DFT results

| formula | symmetry | functional | result | measured |
|---|---|---|---|---|
| Rb2KHgF5 | Immm | r2SCAN | volume 20.8 Å³/atom | - |
| AcNpHfO6 | P-31c, trigonal | r²SCAN+U | formation energy -3.59 eV/atom | - |
| V2WSi2 | P4/mbm, tetragonal | r2SCAN | unscreened plasma energy of free electrons 3.77 eV; least unscreened plasma energy over polarisations 3.18 eV; lowest plasmon 21.73 eV; sunlight absorbed by an opaque piece 43 %; daylight through a 10 nm film 26 %; width of hyperbolic range 0.00 eV | - |
| Ba2NiUO6 | Fm-3m, cubic | r²SCAN+U | elastic constant (C11) 196 GPa; elastic constant (C12) 89.8 GPa; elastic constant (C44) 63.2 GPa | - |
| Mn2NiSi | F-43m, cubic | r2SCAN | states at the Fermi level per eV per atom of its element (Mn 3d) 0.70; states at the Fermi level per eV per atom of its element (Ni 3d) 0.53; states at the Fermi level per eV per atom of its element (Si 3p) 0.31 | - |
| Pd3Pt3Cu2 | Pmmm, orthorhombic | r2SCAN | formation energy -0.10 eV/atom | - |
| SrMg4Ag5 | P4/mmm, tetragonal | r2SCAN | shear modulus 17.1 GPa; Young's modulus 46.8 GPa; Poisson ratio 0.36; density 6.00 g/cm³; hydrostatic bulk modulus 57.2 GPa; universal anisotropy index 9.7 | - |
| CeMg3 | Fm-3m, cubic | r2SCAN | calculated band gap 0.00 eV | band gap = 0 eV (a metal, no gap) |
| Y3Pt4Sn4 | Immm, orthorhombic | r2SCAN | formation energy -0.90 eV/atom | - |
| Sc6Mg2O | Fm-3m, cubic | r2SCAN | absorption of a small sphere in water (400 to 700 nm) 25 μm²/μm³; absorption of a small sphere in water (700 to 1350 nm) 6.3 μm²/μm³ | - |
| Rh4ZnGa3 | R-3m | r2SCAN | electrons per atom (filled shells, Rh 4d) 8.5; band centre from the Fermi level (filled shells, Rh 4d) -2.83 eV; electrons per atom (filled shells, Zn 3d) 10; band centre from the Fermi level (filled shells, Zn 3d) -7.44 eV; electrons per atom (filled shells, Ga 4s) 1.0; band centre from the Fermi level (filled shells, Ga 4s) -7.91 eV | - |
| BiAuF8 | P21/m | r²SCAN+rVV10 | elastic constant (C46) 0.5 GPa | - |
| CdSiSb2 | I-42d | r²SCAN+rVV10 | electron mass (in the ab plane) 0.068 m_e; electron mass (along c) 0.054 m_e | - |
| MgInVS4 | Imma | r2SCAN | electron effective mass 1.80 m_e | - |
| Sr2ScSbO6 | I4/m, tetragonal | r²SCAN + SOC | r2SCAN gap with the coupling 4.49 eV | - |
| C35H27N3O2 | C2, monoclinic | r²SCAN+rVV10 | distance to the next valence band 0.01 eV | - |